Calculations on Fe2Co3Ni3 [Pmmm] (+3% biaxial strain in the (001) plane) with MEAM (force field) yield a V/N of 11 Å^3/atom.
Calculations on Ru3Ni [Immm] (at 3 GPa) with SevenNet-l3i5 (machine-learned potential) (remark: doubtful: it relaxed to a cell whose proportions differ from the given one's by over 8%) yield a V/N of 13 Å^3/atom.
With PBEsol, we obtain for C [R-3, #148] a V/N of 6 Å^3/atom. As measured, C (Fd-3m) has a volume of 5.67 Å³/atom (313 K, diffraction).
Calculations on ordered Al1.5Ga1.5N2As [Amm2, #38] (at a pressure of 5 GPa) with PBE yield a V/N of 15 Å^3/atom.
Calculations on CsH2SbO4 [P21, #4] with PBE+D3(BJ) yield a V/N of 18 Å^3/atom.
Calculations on NbZr2O6 [Immm] (-1.6% biaxial strain in the (001) plane) with LAK yield a V/N of 11 Å^3/atom.
With LDA, we obtain for SrCuOS [Pm, #6] (under uniaxial strain of -3% in the [100] direction) a V/N of 17 Å^3/atom.
With PET-MAD-S 1.6 (machine-learned potential), we obtain for Hg3Bi2 [Pn-3m, #224] a V/N of 34 Å^3/atom.
With r2SCAN, we obtain for AlSb [F-43m] a V/N of 29 Å^3/atom. In experiments on AlSb (F-43m), the volume is 28.86 Å³/atom (diffraction).
Calculations on AgMgAuSn [F-43m, #216] (at a pressure of 1.5 GPa) with PBE yield a V/N of 20 Å^3/atom.
With r2SCAN, we obtain for VMn2Tl [Fm-3m] (remark: doubtful) a V/N of 17 Å^3/atom.
Calculations on TiTaW2Mo4 [R-3m] (+0.5% biaxial strain in the (0001) plane) with PBEsol yield a V/N of 16 Å^3/atom.
Calculations on NdCr4P4 [P42/nmc, #137] with PBE yield a V/N of 14 Å^3/atom.
With RPBE, we obtain for TaGeSi [I4mm, #107] a V/N of 16 Å^3/atom.
With rev-vdW-DF2, we obtain for SnGeSeTe [Pmn21] a V/N of 28 Å^3/atom.
With PET-OMAD-S+D3(BJ) (machine-learned potential), we obtain for SnF4 [I4/mmm, #139] (+1.6% isotropic strain within the (001) plane) a V/N of 14 Å^3/atom. When unstrained SnF4 (I4/mmm) is measured, the volume is 13.01 Å³/atom (diffraction).
Calculations on Tl [Im-3m, #229] with vdW-DF-cx yield a V/N of 29 Å^3/atom. Experiment gives Tl (Im-3m) a volume of 29.25 Å³/atom (diffraction).
With PET-OMat-S (machine-learned potential), we obtain for LiCuGa2S4 [Fmm2, #42] a V/N of 20 Å^3/atom.
Calculations on Au4Ag [C2/m, #12] with PET-OMAD-S (machine-learned potential) yield a V/N of 17 Å^3/atom.
Calculations on ordered Mg0.5Zn0.5S0.5Se0.5 [R3m, #160] with PBE yield a V/N of 19 Å^3/atom.
Calculations on ZrVCN [P4/mmm, #123] with r2SCAN (remark: doubtful) yield a V/N of 11 Å^3/atom.
Calculations on LiBiTi2O6 [P4/mmm, #123] with PBE yield a V/N of 12 Å^3/atom.
Calculations on SrCaHfMnO6 [Pmmm] with MACE-MPA-0 (machine-learned potential) yield a V/N of 13 Å^3/atom.
With PBE, we obtain for zinc-blende GaN [F-43m, #216] (under uniaxial strain of +0.8% in the [001] direction) a V/N of 12 Å^3/atom. When unstrained GaN (P63mc) is measured, the volume is 11.52 Å³/atom (diffraction).